Within MS0, rhombohedral Mg₂Pb₂SnS₅ (R3m, No. 160) (under uniaxial strain of +1.2% in the [0001] direction) is found to have a calculated bandgap of 0.49 eV.
tetragonal CaPtN (P4₂/mmc, No. 131) (+4.5% biaxial strain parallel to (110)) was studied in PBEsol, where its lowest ω_opt(Γ) (< 0 if imaginary) equals 49.88 cm^-1.
InSnSb2 (R-3m) was studied in PET-OMat-S (machine-learned potential), where its formation energy from the elements equals 0.01 eV per atom.
InAg2Sb (R-3m) was studied in PET-OMat-S (machine-learned potential) (remark: doubtful: it relaxed to a cell whose proportions differ from the given one's by over 8%; without LO-TO splitting), where its top zone-centre optical mode equals 113 cm^-1.
Within RS-DDH, trigonal HfZr₂C₃ (P3m1, No. 156) (+0.8% biaxial strain parallel to (0001)) is found to have a calculated bandgap of 0.74 eV.
hexagonal Be₃N₂ (P6₃/mmc, No. 194) (+2.4% biaxial strain parallel to (0001)) was studied in PET-OMAD-S (machine-learned potential), where its lowest ω_opt(Γ) (< 0 if imaginary) equals 184.2 cm^-1.
Within HSE06, Ni2Si (P4/nmm) is found to have a density of states N(E) averaged over approximately E_F ± 0.2 eV of 0.120 states/eV per atom.
tetragonal KNaGa₂Si₂ (P4mm, No. 99) was studied in PBEsol, where its formation energy from the elements equals -0.05 eV per atom.
monoclinic In₃GaAs₃Sb (Pm, No. 6) (under uniaxial strain of -1.5% in the [001] direction) was studied in HISS+SOC, where its calculated bandgap equals 0.27 eV.
Within mTASK, SrB2PtO6 (R-3) (+1% biaxial strain in the (11-20) plane) is found to have a calculated bandgap of 3.05 eV.
tetragonal HfGeO₄ (I4₁/a, No. 88) (+2.4% equibiaxial strain in (001), other strain components zero) was studied in HSE06, where its calculated bandgap equals 5.80 eV.
Within PBEsol, WPt5 (P-62m) (remark: without LO-TO splitting) is found to have a top zone-centre optical mode of 188 cm^-1.
Within PBEsol, chalcopyrite ZnSnP2 (I-42d) (+0.8% uniaxial strain along [001]) (remark: without LO-TO splitting) is found to have a top zone-centre optical mode of 349 cm^-1.
Within WC, SrCa2Au3 (P4/mmm) (on the lattice of SrCa2Zn3) is found to have a density of states N(E) averaged over approximately E_F ± 0.2 eV of 0.696 states/eV per atom.
Within PET-OMAD-S (machine-learned potential), half-Heusler TiCoSb (under uniaxial strain of -2% in the [110] direction) is found to have an orientation-averaged phonon thermal conductivity at 300 K of 18.94 W/(m K) and a directionally averaged lattice thermal conductivity at 300 K without isotope scattering of 19.29 W/(m K). In the lab, unstrained TiCoSb (F-43m) shows a thermal conductivity of 19 W/(m K) (polycrystal, 295 K).
rhombohedral CsBiS₂ (R3m, No. 160) was studied in PET-OMat-S (machine-learned potential), where its second-order elastic constant C44 equals 16.60 GPa, its VRH Poisson's ratio equals 0.282, its speed of sound (longitudinal, polycrystalline) equals 3.326 km/s, its speed of sound (shear waves, polycrystal) equals 1.833 km/s and its Debye temperature derived from elastic moduli equals 193.0 K.
Within MACE-MPA-0 (machine-learned potential), Lu2Sc3AgSe8 (R3m) (remark: without LO-TO splitting) is found to have a top zone-centre optical mode of 263 cm^-1.
Within HSE06, Co5Li (P4/mmm) is found to have a formation energy from the elements of -0.04 eV per atom.
monoclinic CdHgZn₂S₄ (Cm, No. 8) (at 6 gigapascals) was studied in SevenNet-0 (machine-learned potential), where its lowest ω_opt(Γ) (< 0 if imaginary) equals 28.40 cm^-1.
CsRbHCl (R3m) (+1.6% biaxial strain in the (0001) plane, other dimensions held) was studied in PET-OMat-S (machine-learned potential), where its lowest ω_opt(Γ) (< 0 if imaginary) equals 43.54 cm^-1.
Within MACE-MPA-0 (machine-learned potential), tetragonal TaVCrRu (P4mm, No. 99) is found to have a volume of 14.2 Å3/atom.
Within r2SCAN+SOC, monoclinic YSi₂ (C2/m, No. 12) is found to have a volume of 22.0 Å3/atom. In the lab, YSi2 (P6/mmm) shows a volume of 17.71 Å³/atom (diffraction).
hexagonal TiVS₂Te₂ (P6̄m2, No. 187) was studied in r2SCAN+rVV10 (remark: without LO-TO splitting), where its top zone-centre optical mode equals 366 cm^-1.
tetragonal Sr₂MnTeO₆ (I4/m, No. 87) was studied in HSE06 (remark: not the ground state; doubtful), where its direction-averaged hole mass m_h (harmonic mean) equals 0.780 m_0.
Within mBJ, trigonal LiLaSe₂ (P3̄m1, No. 164) is found to have a calculated lowest direct bandgap of 2.804 eV.
Within r2SCAN+rVV10, tetragonal SrHfAu₂ (P4/mmm, No. 123) (constrained to the SrHfPd₂ lattice) is found to have a calculated bandgap of 0.00 eV.
Within r2SCAN+rVV10, rhombohedral GeSn₈C (R3m, No. 160) is found to have a volume of 29.7 Å3/atom.
Within rVV10, Al2GaP3Ge3S3 (P31m) is found to have a direction-averaged hole mass m_h (harmonic mean) of 0.362 m_0, a Voigt–Reuss–Hill shear modulus of 21.83 GPa, an isotropic Young's modulus in the Voigt–Reuss–Hill (VRH) scheme of 54.44 GPa, a highest phonon frequency at q = 0 for the cell used in the calculation of 409.4 cm^-1, an energy of mixing ΔE_mix (reference states: AlPGeS and GaPGeS, both in space group P3m1) of -4.434 meV atom⁻¹ and a VRH Poisson's ratio of 0.247.
rhombohedral ScAlSb₂S₆ (R3m, No. 160) was studied in r2SCAN+D3(BJ), where its formation energy from the elements equals -0.99 eV per atom.
Within r2SCAN+rVV10, tetragonal MgCdSi₂P₄ (I4̄, No. 82) is found to have a volume of 20.8 Å3/atom.
orthorhombic RbCN (Pmmn, No. 59) (constrained to the KCN lattice) was studied in HSE06, where its calculated lowest direct bandgap equals 6.961 eV.
Within SG4, rhombohedral Mg₂Cu₃Ge (R3̄m, No. 166) is found to have a volume of 14.5 Å3/atom.